{"compound": "Ba2Pd", "space_group": "R-3m", "method": "a learned potential, harmonic, on a structure that the potential relaxed and DFT didn't", "lowest optical phonon at Γ (negative if imaginary) by a learned potential [cm⁻¹]": 61, "highest phonon at Γ without the LO shift by a learned potential [cm⁻¹]": 97, "lowest phonon among the waves that double the cell (negative if imaginary) by a learned potential [cm⁻¹]": 16, "most imaginary phonon (negative, or 0 if there is none) by a learned potential [cm⁻¹]": 0, "top of the phonon spectrum by a learned potential [cm⁻¹]": 104, "mean phonon frequency by a learned potential [cm⁻¹]": 71}
{"compound": "hexagonal LiZnSb", "method": "r2SCAN", "density [g/cm³]": 5.30, "energy above competing phases [meV/atom]": -45, "cohesive energy [eV/atom]": 2.31, "expt.": "density = 5.222 g/cm³ (GaGeLi type)"}
{"compound": "ReSiN2", "space_group": "R-3m", "method": "r2SCAN", "density [g/cm³]": 9.20, "energy above competing phases [meV/atom]": -2, "cohesive energy [eV/atom]": 6.23, "states at Fermi level [per eV per atom]": 0.41}
{"compound": "SnWO4", "space_group": "C2/c", "method": "r2SCAN", "mean electron effective mass [electron masses]": 1.13}
{"compound": "MoTc3Al2B4", "space_group": "Amm2", "method": "time-dependent LDA", "main peak of electron energy loss by TDDFT [eV]": 24.1}
{"compound": "CdSnAsP", "space_group": "I212121", "method": "r2SCAN+rVV10", "volume [Å³ per atom]": 27}
{"compound": "BaAgP3O9", "space_group": "P-6c2", "method": "r2SCAN+rVV10", "volume [Å³ per atom]": 15, "expt.": "BaAgP3O9 (P212121): volume = 14.38 Å³/atom (diffraction)"}
{"compound": "Rb2LiSb", "space_group": "P63/mmc", "method": "r2SCAN", "formation energy [eV per atom]": -0.6}
{"compound": "Li5(O2)F3", "space_group": "P-6m2", "method": "r2SCAN", "formation energy [eV per atom]": -2.5}
{"compound": "Sr3Ga2N4", "space_group": "Pnna", "method": "r2SCAN", "density [g/cm³]": 5.24, "energy above competing phases [meV/atom]": -9, "cohesive energy [eV/atom]": 4.15, "expt.": "density = 5.204 g/cm³ (orthorhombic, X-ray density)"}
{"compound": "TlBiO2", "space_group": "C2/c", "method": "r2SCAN", "net magnetic moment [μB per atom]": 0.0}
{"compound": "CaZrF6", "space_group": "C2/c", "system": "no spin", "method": "r2SCAN", "formation energy [eV per atom]": -4.1}
{"compound": "KAlTiO4", "space_group": "Pna21", "method": "r2SCAN", "volume [Å³ per atom]": 16}
{"compound": "ScMgPt2", "space_group": "Fm-3m", "system": "wavelength: 633, thickness: 10", "method": "PBEsol", "yellowness b*": 21, "chroma C*": 24, "share of sunlight that a flat surface absorbs [%]": 28, "transmittance of daylight through a film 10 nm thick [%]": 55, "width of the hyperbolic range of photon energy [eV]": 0.00, "contrast of the reflectance between polarisations at 633 nm [points]": 0}
{"compound": "GdCo3B2", "space_group": "P6/mmm", "method": "PBEsol", "mean linear thermal expansion at 300 K in the full quasi-harmonic approximation by PBEsol [10⁻⁶/K]": 8.2, "share of the other modes' expansion at 300 K that stiffening modes cancel, by PBEsol [%]": 0.0}
{"compound": "NaNbTe2", "space_group": "P63/mmc", "method": "HSE06", "computed least direct gap [eV]": 1.18}